{"compound": "W6Ta", "space_group": "Fmmm", "method": "PET-OMAD-S (machine-learned potential)", "softest optical mode frequency at q = 0 (negative if unstable) [cm⁻¹]": 48.81}
{"compound": "Cs2MoNaF6", "space_group": "Fm-3m", "method": "HSE06@PBE", "largest atomic spin magnetic moment [μB]": 2.460}
{"compound": "Hf2TaTiO8", "space_group": "P-4m2", "method": "PBEsol+U", "magnetic moment per atom [Bohr magnetons per atom]": 0.06}
{"compound": "InAlO3", "space_group": "R32", "system": "-0.5% biaxial strain in the (0001) plane", "method": "r2SCAN", "remark": "doubtful", "directionally averaged hole effective mass (harmonic mean) [m₀]": 1.661}
{"compound": "HfSF2", "space_group": "P4/mmm", "method": "PBEsol", "calculated bandgap energy [eV]": 1.54}
{"compound": "tetragonal Ru2Ge3", "system": "(001)-plane biaxial strain: +0.75%", "method": "r2SCAN", "average volume per atom [Å³ per atom]": 15.4, "lab value": "unstrained Ru2Ge3 (P-4c2): volume 14.76 Å³/atom (diffraction)"}
{"compound": "cubic perovskite MoCaO3", "space_group": "Pm-3m", "system": "at the lattice parameters of SrMoO3", "method": "PBEsol+U", "remark": "without LO-TO splitting", "highest phonon wavenumber at q = 0 (without LO–TO splitting) [cm⁻¹]": 654}
{"compound": "B2 IrAl", "method": "CHGNet 0.3.0 (machine-learned potential)", "bulk modulus [GPa]": 224}
{"compound": "6H-ZnSe", "system": "-1.5% [1-100] uniaxial strain", "method": "PBEsol", "directionally averaged hole effective mass (harmonic mean) [m₀]": 0.244, "E(ε) − E(0) [meV per atom]": 1.369, "σ (uniaxial, tension positive) [GPa]": -1.177, "lab value": "unstrained ZnSe (F-43m): hole mass 0.6 m_e (density-of-states)"}
{"compound": "TiSnPt2S8", "space_group": "C2/m", "system": "+1.2% biaxial strain in the (001) plane", "method": "GFN1-xTB (tight binding)", "remark": "doubtful: it relaxed to a cell whose proportions differ from the given one's by over 8%", "average volume per atom [Å³ per atom]": 19.4}
{"compound": "SnO", "space_group": "Pmn21", "system": "+2% [001] uniaxial strain", "method": "HSE06+D3(BJ)", "calculated direct band gap [eV]": 2.588, "lab value": "unstrained SnO (P4/nmm): smallest direct gap 2.27 eV"}
{"compound": "AlFeCrSb", "space_group": "P21", "method": "PET-OMat-S (machine-learned potential)", "average volume per atom [Å³ per atom]": 15.1}
{"compound": "Ti3NbO8", "space_group": "R-3m", "system": "at 2.5 GPa", "method": "PBEsol", "largest atomic spin magnetic moment [μB]": 0.275}
{"compound": "cubic double perovskite Pb2CoTeO6", "method": "PBE", "remark": "not the ground state", "spin polarization P close to the Fermi level [%]": -97.81, "largest atomic spin magnetic moment [μB]": 2.475, "lab value": "Pb2CoTeO6 (monoclinic ordered double perovskite, P21/c): ordered moment 2.43 μB (for Co, 5 K, neutron powder diffraction)"}
{"compound": "Hf3SrBa2O9", "space_group": "P4/mmm", "method": "PBE", "theoretical density [g/cm³]": 7.853, "nearest-neighbor distance averaged over all atoms [Å]": 2.259, "unit-cell parameter a [Å]": 4.187, "average Hf-site bond length (first coordination sphere) [Å]": 2.092}
{"compound": "CoTi", "space_group": "Pm-3m", "system": "at the lattice parameters of TiOs", "method": "PET-OMat-S (machine-learned potential)", "longitudinal sound speed in the polycrystalline material [km s⁻¹]": 5.779, "polycrystalline shear wave velocity [km s⁻¹]": 3.076, "Debye temperature from elastic wave velocities [K]": 416.4, "lab value": "unstrained CoTi (Pm-3m): Debye temperature 400 K (from elastic constants, quoted from Siethoff)"}
{"compound": "Zr5CN4", "space_group": "R-3m", "method": "PET-MAD-S 1.6 (machine-learned potential)", "softest optical mode frequency at q = 0 (negative if unstable) [cm⁻¹]": 101.6}
{"compound": "GdGa3O6", "space_group": "Cm", "method": "PBEsol", "magnetic moment per atom [Bohr magnetons per atom]": 0.70}
{"compound": "Al2AsSb", "space_group": "Ima2", "method": "PBE", "remark": "doubtful: it includes the strain energy of another functional's geometry", "ΔE vs. P-4m2 order [meV per atom]": 3.022}
{"compound": "Ga2Te5", "space_group": "I4/m", "method": "PBEsol", "formation energy from the elements [eV per atom]": -0.21}
{"compound": "SnVSe4", "space_group": "P-3m1", "system": "+2.25% biaxial strain in (0001), no Poisson relaxation", "method": "PBE+D3(BJ)", "magnetic moment per atom [Bohr magnetons per atom]": 0.19}
{"compound": "GaN5O14", "space_group": "I-4", "method": "HSE06@PBE", "calculated direct band gap [eV]": 3.954}
{"compound": "Ga2InYO6", "space_group": "P-3m1", "system": "(0001)-plane biaxial strain: +1.5%", "method": "PBEsol", "directionally averaged hole effective mass (harmonic mean) [m₀]": 1.971, "E(ε) − E(0) [meV per atom]": 3.583, "average in-plane stress (tensile positive) [GPa]": 3.283}
{"compound": "ZrCdAu6Se6", "space_group": "R3", "method": "PET-MAD-S 1.6 (machine-learned potential)", "remark": "without LO-TO splitting", "highest phonon wavenumber at q = 0 (without LO–TO splitting) [cm⁻¹]": 238}